Calculated properties

Task: estimate the HSE06+D3(BJ) result for monoclinic HfSnSe₂Te₂ (Cm, No. 8).
Answer: average DOS within approximately ±0.2 eV of the Fermi level 0.173 states/eV per atom

Q: What does DFT-HSE06 give for orthorhombic Cd₂AlNS₂ (Cmc2₁, No. 36) (on the lattice of Zn2AlNS2)?
A: The calculated bandgap is 3.2 eV.

Q: What does DFT-r2SCAN give for Hf2ReMn3 (R-3m)?
A: The average DOS within approximately ±0.2 eV of the Fermi level is 0.533 states/eV per atom, the spin polarization near EF is 47.13 %, the Voigt–Reuss–Hill shear modulus is 91.23 GPa, the Hill Young's modulus EH is 233.6 GPa, the elastic constant C11 is 305.0 GPa and the elastic constant C12 is 95.87 GPa.

Q: What does vdW-DF-C09 give for cubic V₃AuN (Pm3̄m, No. 221)?
A: The average DOS within approximately ±0.4 eV of the Fermi level is 0.985 states/eV per atom.

Q: What does GFN1-xTB (tight binding) give for tetragonal Ga₄AlP₅ (I4̄m2, No. 119)?
A: The mean atomic volume is 22 Å³ per atom.

Q: What does Stillinger-Weber (force field) give for tetragonal Cd₂Zn₃Se₅ (I4̄m2, No. 119) (+1.2% biaxial strain in the (001) plane)?
A: The total energy per atom referenced to zero strain is 2.304 meV per atom and the mean in-plane stress (negative in compression) is 1.231 GPa.

Q: What does DFT-r2SCAN give for monoclinic ZnTa₂O₆ (C2, No. 5)?
A: The unit cell dimension a is 9.946 Å, the unit-cell parameter b is 3.850 Å, the cell parameter along the c axis is 6.325 Å, the density ρ is 7.750 g/cm^3, the mean nearest-neighbour distance is 1.884 Å and the β angle of the conventional unit cell is 112.2 °.

Task: estimate the PET-MAD-S 1.6 (machine-learned potential) result for Cs2MgSnS4 (I-42m).
Answer: E_f -1.2 eV/atom

Task: estimate the DFT-PBEsol result for monoclinic Ti₅Co₂ (C2/c, No. 15).
Answer: calculated bandgap 0.0 eV

Task: estimate the B1WC result for Ga2AlN2P (Imm2) (+1% biaxial strain in the (010) plane).
Answer: calculated bandgap 1.1 eV

Task: estimate the DFT-PBEsol result for Ca2ZrSnS6 (P21/c) (-0.8% biaxial strain in the (001) plane).
Answer: hole effective mass mh* harmonically averaged over directions 0.577 m_0, total energy per atom referenced to zero strain 1.273 meV per atom and mean in-plane stress (negative in compression) -1.114 GPa

Task: estimate the DFT-HSE06 result for Li3VO4 (I-42m).
Answer: calculated bandgap 5.8 eV
When Li3VO4 (Pmn21) is measured, the optical gap is 3.87 eV (single crystal, UV-visible transmission edge).

Task: estimate the PET-OMAD-S (machine-learned potential) result for trigonal Ba₂SrS₃ (P3̄m1, No. 164).
Answer: softest optical mode frequency at q = 0 (negative if unstable) 65.17 cm-1

Q: What does PET-OMat-S (machine-learned potential) give for hexagonal Ti₄SnSiN₂ (P6̄m2, No. 187)?
A: The elastic constant C44 is 120.0 GPa, the ν (Hill average) is 0.263, the longitudinal wave speed cL in a polycrystal is 7.090 km/s, the transverse wave speed cT in a polycrystalline solid is 4.020 km/s and the Debye temperature from elastic constants is 559.6 K.

Q: What does DFT-r2SCAN give for famatinite (Cu₃SbS₄) (-0.8% uniaxial strain along [110])?
A: The average DOS within approximately ±0.2 eV of the Fermi level is 0.139 states/eV per atom, the total energy per atom referenced to zero strain is 0.361 meV per atom and the uniaxial stress (tension positive) is -0.675 GPa.

Task: estimate the DFT-r2SCAN result for Mg5Ru4In (P4/mmm).
Answer: density ρ 6.517 g/cm^3, mean nearest-neighbour distance 2.716 Å, unit cell dimension a 3.331 Å, cell parameter along the c axis 14.71 Å and average distance from the Mg site to its first coordination shell 2.868 Å

Q: What does optB88-vdW give for orthorhombic Sr₁₂Ag₂InGa (Cmmm, No. 65)?
A: The calculated bandgap is 0.0 eV.

Q: What does DFT-PBEsol give for orthorhombic Na₂TeO₄ (Cmcm, No. 63) (remark: without LO-TO splitting)?
A: The maximum zone-center phonon frequency (no LO-TO splitting) is 813 cm-1.

Task: estimate the PET-MAD-S 1.6 (machine-learned potential) result for BeSe2 (P63/mmc) (at 2 GPa).
Answer: relative enthalpy ΔH vs. the Pnnm polymorph 65.45 meV per atom

Task: estimate the r2SCAN+D3(BJ) result for hexagonal BCl₃ (P6₃/m, No. 176) (at 8 GPa).
Answer: mean atomic volume 18 Å³ per atom

Task: estimate the DFT-PBEsol result for rhombohedral Ge₂Si₃C₂ (R3m, No. 160).
Answer: E_f 0.4 eV/atom

Q: What does PET-OMat-S+D3(BJ) (machine-learned potential) give for monoclinic C₆H₂Cl₂O₄ (P2₁/c, No. 14) (at 1.5 GPa)?
A: The mean atomic volume is 11 Å³ per atom.
Experiment gives C6H2Cl2O4 (P21/c) at ambient pressure a volume of 12.31 Å³/atom (100 K, diffraction).

Task: estimate the PET-MAD-S 1.6 (machine-learned potential) result for tetragonal Fr₂NaLiSe₂ (P4̄m2, No. 115).
Answer: mean atomic volume 33 Å³ per atom

Q: What does DFT-PBEsol give for body-centered cubic Ag (+2.4% uniaxial strain along [001])?
A: The calculated bandgap is 0.0 eV.
In the lab, unstrained Ag (Fm-3m) shows a band gap of 0 eV (a metal, no gap).

Q: What does DFT-PBEsol give for Cr3Au5 (Cmmm) (remark: not the ground state)?
A: The E_f is 0.2 eV/atom.

Q: What does DFT-HSE06 give for Co3PtAl2 (Cm) (remark: doubtful)?
A: The E_f is -0.5 eV/atom.

Q: What does r2SCAN+D3(BJ) give for LuOBr (Pmmn)?
A: The calculated Eg^dir is 5.107 eV.

Q: What does r2SCAN+D3(BJ) give for monoclinic C₁₀H₄Bi₂S₂ (P2₁/c, No. 14)?
A: The unit cell dimension a is 3.529 Å, the unit-cell parameter b is 8.969 Å, the cell parameter along the c axis is 16.28 Å, the density ρ is 3.945 g/cm^3, the mean nearest-neighbour distance is 1.383 Å and the β angle of the conventional unit cell is 97.95 °.

Q: What does BEEF-vdW give for rhombohedral Mn₁₂Sn₅ (R32, No. 155) (on the lattice of Mn12Ge5)?
A: The average DOS within approximately ±0.4 eV of the Fermi level is 1.053 states/eV per atom, the spin polarization near EF is 23.06 % and the maximum atom-resolved spin moment is 1.603 μ_B.

Task: estimate the SG4 result for monoclinic In₄BAs₃Sb₂ (Cm, No. 8) (+1% biaxial strain in the (001) plane).
Answer: total energy per atom referenced to zero strain 1.535 meV per atom and mean in-plane stress (negative in compression) 0.943 GPa

Task: estimate the DFT-r2SCAN result for In3Sc2N5 (C2/m) (+2% uniaxial strain along [001]).
Answer: unit cell dimension a 10.73 Å, unit-cell parameter b 3.257 Å, cell parameter along the c axis 8.139 Å, density ρ 6.776 g/cm^3, mean nearest-neighbour distance 2.286 Å and minimum first-shell distance around Sc 2.261 Å

Q: What does DFT-r2SCAN give for rhombohedral TaMoCo₃Cu (R3m, No. 160)?
A: The calculated bandgap is 0.0 eV.